| Compound | Symmetry | System | Method | Remark | Result | experiment |
|---|---|---|---|---|---|---|
| rhombohedral Dy3Mg8 | #166 | - | r²SCAN | 4f levels left out | calculated energy gap 0.00 eV | - |
| tetragonal BeZnSi2P4 | #82 | temperature: 300, grain: 20, mass of: P, mass: 74.9 | Boltzmann equation in r2SCAN, with P's mass set to 74.9 | - | κl,avg (T = 300 K, grain size 20 nm, BTE/r2SCAN, mass of one species altered) 5.18 W/m-K | - |
| Hf3Mn2Ga6 | Pmmn | - | r²SCAN | - | maximum atomic magnetic moment μ_max 3.32 μB; μ0M 0.00 T; abs(P(EF)) 0.00 %; min(E_non-FM) − EFM -40 meV per magnetic atom | - |
| orthorhombic CsDyCdTe3 | #63 | - | r2SCAN+rVV10 | - | shear modulus of elasticity 15 GPa; Young's modulus 36 GPa | - |
| orthorhombic ZnIn2SnO6 | #73 | temperature: 300 | r²SCAN | - | phonon thermal conductivity κph in the direction where it is highest, from the Boltzmann equation with r2SCAN at room temperature 5.55 W/m-K; mean κ_lat at room temperature with no phonon–isotope scattering (r2SCAN phonon BTE) 5.44 W/m-K; four-phonon scattering rate of heat-carrying phonons normalized to their total rate at room temperature (Boltzmann equation, r2SCAN functional) 7.5 %; Λ at κ_cum/κL = 0.5 (r2SCAN phonon BTE, 300 K) 67.4 nm; κ_lat along the a axis at room temperature from the phonon Boltzmann equation in r2SCAN 5.31 W/m-K; phonon thermal conductivity along b at room temperature from r²SCAN Boltzmann transport calculations 5.40 W/m-K | - |
| orthorhombic Ir2Si | #62 | - | GGA-PBEsol | - | bulk modulus K 309 GPa | - |
| tetragonal KPb4Se5 | #87 | start: r²SCAN | G0W0@r2SCAN | - | G0W0 electron lifetime at 2 eV 16.0 fs; electron IMFP at 2 eV (G0W0) 7.1 nm; hot-hole lifetime at 2 eV (G0W0) 1.7 fs; inelastic mean free path (IMFP) of 2 eV holes from G₀W₀ 0.7 nm; electron IMFP at 5 eV (G0W0) 1.29 nm | - |
| tetragonal Mg3MnTe4 | #115 | - | r2SCAN+rVV10 | - | maximum atomic magnetic moment μ_max 4.37 μB; μ0M 0.00 T; min(E_non-FM) − EFM -53 meV per magnetic atom | - |
| orthorhombic YVO3 | - | - | HSEsol | - | mean atomic volume 10.9 Å3/atom | volume = 11.14 Å³/atom (diffraction) |
| tetragonal ZrNi2Al5 | #139 | - | r2SCAN+rVV10 | - | magnetization M 0.00 μ_B/atom | - |
| MgZn4S5 | I-4 | - | r2SCAN+rVV10 | - | ρ 3.71 g/cc; signed distance to the hull of all other phases (positive above) 20 meV/atom; cohesive energy of the solid 3.49 eV/atom | - |
| tetragonal Pt4Si | #129 | (111) surface plane | r²SCAN | - | E_surf 1.74 J m-2 | - |
| tetragonal ZnBe3Te4 | #121 | - | DD-RSH-CAM with spin-orbit coupling | - | calculated energy gap 2.68 eV | - |
| cubic HfS | #225 | - | Meep, on r2SCAN | - | 365 nm extinction ratio as a wire-grid polarizer 13.0 dB; optical transmission through the wire-grid polarizer (WGP) at 365 nm 59 % | - |
| tetragonal MgHg4Te5 | #82 | - | HSE | - | calculated lowest direct bandgap 0.58 eV | - |
| orthorhombic Mg3HgO4 | #31 | (010) surface plane | r2SCAN+rVV10 | - | VBM depth below vacuum 6.13 eV | - |
| CaSiO3-walstromite | - | - | r2SCAN+rVV10 | - | ρ 3.12 g/cc; signed distance to the hull of all other phases (positive above) 8 meV/atom; cohesive energy of the solid 6.43 eV/atom | density = 2.909 g/cm³ (wollastonite, 298 K, X-ray) |
| orthorhombic CaRu2C2 | #70 | temperature: 1600 | PET-MAD corrected by r2SCAN, by classical dynamics at 300 K | - | linear expansion coefficient α at room temperature from MD with a DFT-corrected force field 7.56 ppm/K | - |
| CsHoTe2 | P63/mmc | (10-10) surface | r2SCAN+rVV10 | 4f levels left out | VBM depth below vacuum 4.12 eV | - |
| tetragonal MgRu2O6 | #136 | (110) surface plane | r²SCAN | - | work function 6.61 eV | - |
| Ba5Bi2O2 | Ima2 | - | r2SCAN, of the electrons alone, at long wavelengths | - | birefringence 0.056; index of refraction 2.738 | - |
| Cr3B4 | Immm | no spin | r²SCAN | - | formation enthalpy -0.36 eV/atom | Cr3B4 (orthorhombic, Immm): formation enthalpy = -281.2 kJ/mol (298 K) |
| orthorhombic LaNiC2 | #38 | - | r²SCAN | - | ρ 6.62 g/cc; signed distance to the hull of all other phases (positive above) -33 meV/atom; cohesive energy of the solid 6.29 eV/atom; electronic density of states at the Fermi level N(EF) 0.50 per eV per atom | - |
| orthorhombic Sr2Sn | #62 | - | r²SCAN | - | formation enthalpy -0.75 eV/atom | - |